Cu<sub>2</sub>OsTi<sub>8</sub>Te (P-1) | HSE06+D3 | volume 15.1 Å^3/atom
Rh4Zn3Sn (R-3m) | DFT (r2SCAN) | volume 14.1 Å^3/atom
Pd2SnRuTe6 (R-3m) | r2SCAN+rVV10 | volume 25.3 Å^3/atom
Y<sub>3</sub>Gd<sub>2</sub>CaNaO<sub>5</sub>Br<sub>2</sub>Cl<sub>4</sub> (Cm) | DFT (r2SCAN) | volume 22.0 Å^3/atom
manganese gallium nitride (Cmcm) | DFT (r2SCAN) | volume 12.3 Å^3/atom [expt.: Mn3GaN (Pm-3m): volume = 11.85 Å³/atom (diffraction)]
SnFeSe<sub>3</sub> (P2<sub>1</sub>/m) | r2SCAN+rVV10 | volume 24.3 Å^3/atom
Tc<sub>3</sub>Sn<sub>3</sub>Sr<sub>2</sub>Ba<sub>4</sub>O<sub>18</sub> (P4/mmm) | hybrid DFT (HSE06) | volume 13.3 Å^3/atom
Sn<sub>4</sub>Pd<sub>5</sub>Co<sub>2</sub>Sc<sub>4</sub> (P-42m) | DFT (r2SCAN) | volume 17.8 Å^3/atom